Simulation summary

Crystal & Symmetry & Case & experiment & Method & Result \\
\hline
RbKH₂ & R3m & - & - & r²SCAN & lattice parameter a 4.019 Å; lattice parameter c 21.02 Å; density 2.143 g cm⁻³; mean NN distance 2.874 Å \\
FePt₂Ni & P4/mmm & +1% (001) biaxial strain & unstrained FePt2Ni (ferronickelplatinum, P4/mmm): a = 3.871, c = 3.635 Å, density 15.39 g/cm³ & r²SCAN & lattice parameter a 3.893 Å; lattice parameter c 3.599 Å; density 15.37 g cm⁻³; mean NN distance 2.651 Å; min. Fe–1NN distance 2.651 Å; longest Fe–neighbour distance in the first coordination sphere 2.753 Å \\
RhSbO₄ & Cmmm & - & - & GGA-PBEsol & lattice parameter a 6.430 Å; b 6.540 Å; lattice parameter c 3.181 Å; density 7.166 g cm⁻³; mean NN distance 1.994 Å \\
GaSb3Se4Te2 & R3m & -0.8% biaxial strain in the (0001) plane & - & r²SCAN+rVV10 & lattice parameter a 4.008 Å; lattice parameter c 58.71 Å; density 6.136 g cm⁻³; mean NN distance 2.797 Å; min. Se–1NN distance 2.588 Å; longest Se–neighbour distance in the first coordination sphere 2.788 Å \\
LiRh2Al & Fm-3m & - & - & r²SCAN & lattice parameter a 5.870 Å; density 7.872 g cm⁻³; mean NN distance 2.542 Å \\
NiB & Cmcm & - & a = 2.93 Å (oC8, on the paper's own axes), density 7.13 g/cm³ (CrB type) & r²SCAN & lattice parameter a 2.918 Å; b 7.311 Å; lattice parameter c 2.963 Å; density 7.304 g cm⁻³; mean NN distance 1.935 Å; minimum Ni–neighbor distance d_min 2.086 Å \\
ZnTiO₃ (zinc metatitanate) & P1̄ & - & ZnTiO3 (R-3): density 5.12 g/cm³ (298 K) & r²SCAN & lattice parameter a 5.459 Å; b 5.493 Å; lattice parameter c 5.725 Å; density 3.795 g cm⁻³; mean NN distance 1.846 Å \\
TaRu₃Si₂ & P4/mmm & - & - & r²SCAN & lattice parameter a 2.917 Å; lattice parameter c 9.468 Å; density 11.14 g cm⁻³; mean NN distance 2.539 Å; average distance from Ru to its 13 nearest neighbors 2.718 Å \\
LaSc₃S₄ & Pm3̄m & - & - & r²SCAN & lattice parameter a 5.443 Å; density 4.139 g cm⁻³; mean NN distance 2.722 Å; min. S–1NN distance 2.722 Å; longest S–neighbour distance in the first coordination sphere 2.722 Å \\
V₈Au & I4/mmm & -1% (001) biaxial strain & - & r²SCAN & lattice parameter a 8.834 Å; lattice parameter c 3.120 Å; density 8.245 g cm⁻³; mean NN distance 2.537 Å; min. V–1NN distance 2.454 Å; longest V–neighbour distance in the first coordination sphere 3.120 Å \\
MgCd₂S₃ & P3m1 & - & - & r²SCAN & lattice parameter a 4.119 Å; lattice parameter c 20.01 Å; density 3.901 g cm⁻³; mean NN distance 2.501 Å; min. S–1NN distance 2.450 Å; longest S–neighbour distance in the first coordination sphere 2.552 Å \\
CuBOSe & Cc & - & - & GGA-PBEsol & lattice parameter a 6.716 Å; b 8.501 Å; lattice parameter c 4.314 Å; density 5.521 g cm⁻³; mean NN distance 1.824 Å; conventional unit-cell parameter β 124.2 degrees \\
MgHfIrAl & F-43m & - & - & r²SCAN & lattice parameter a 6.380 Å; density 10.79 g cm⁻³; mean NN distance 2.762 Å \\
HgZn₃S₂Se₂ & Pm & +1% uniaxial deformation along [100] & - & HSE06 & lattice parameter a 6.642 Å; b 3.994 Å; lattice parameter c 6.957 Å; density 5.567 g cm⁻³; mean NN distance 2.408 Å; min. Zn–1NN distance 2.344 Å \\
BiSb₃Te₆ & R3m & - & - & r²SCAN+rVV10 & lattice parameter a 4.312 Å; lattice parameter c 62.08 Å; density 6.676 g cm⁻³; mean NN distance 3.047 Å \\
chalcopyrite CuBS₂ & - & -0.5% uniaxial deformation along [110] & unstrained CuBS2 (I-42d): a = 5.044, c = 8.947 Å (powder X-ray diffraction) & r²SCAN & lattice parameter a 4.974 Å; lattice parameter c 9.067 Å; density 4.099 g cm⁻³; mean NN distance 2.024 Å; min. S–1NN distance 1.947 Å; longest S–neighbour distance in the first coordination sphere 1.949 Å \\